Simulation summary

We ran PET-OMat-S (machine-learned potential) on zinc-blende BP (space group F4̄3m) (+3% strain along the [111] axis, no transverse cell relaxation) (remark: without LO-TO splitting) and found that its highest zone-center phonon frequency is 787 cm⁻¹. Experimentally, unstrained BP (zinc blende, F-43m) has a highest zone-centre phonon of 794 cm⁻¹ (300 K, Raman scattering).
When Pb2MgSSe2 (space group Immm) is calculated with MACE-MPA-0 (machine-learned potential), the bulk modulus is 48 GPa.